Calculated properties

Compound & Space group & Method & Result & experimental value \\
\hline
RbZn2F6 & P-31m & DFT-r2SCAN & intraband plasma frequency 0.39 eV; rms band velocity at the Fermi level 0.48 ×10⁵ m/s; ρλ 183 ×10⁻¹⁶ Ω m²; minimum plasma frequency 0.08 eV; largest principal plasma frequency 0.47 eV; resistivity × MFP along the best axis 124 ×10⁻¹⁶ Ω m² & - \\
tetragonal Ti8CoCu3 & P4/mmm, #123 & DFT-r2SCAN & E_form -0.15 eV per atom & - \\
orthorhombic LiFePO4 & Pnma, #62 & r²SCAN+U & maximum spin moment within an atomic sphere 3.46 Bohr magnetons; ΔE (lowest non-altermagnetic order minus lowest altermagnetic order) -2.4 meV per magnetic atom & ordered moment = 3.93 μB (olivine, single crystal, for Fe, 10 K, single-crystal neutron diffraction) \\
KZnVCl6 & C2/c & r²SCAN+U+rVV10 & electron DOS mass mde 12 m0; effective density of states at the conduction band edge at 300 K 1e+21 cm^-3; CB1–CB2 separation within the CBM spin channel 0.00 eV; mh 15 m0; hole DOS effective mass 11 m0; effective valence band density of states (300 K) 9.5e+20 cm^-3 & - \\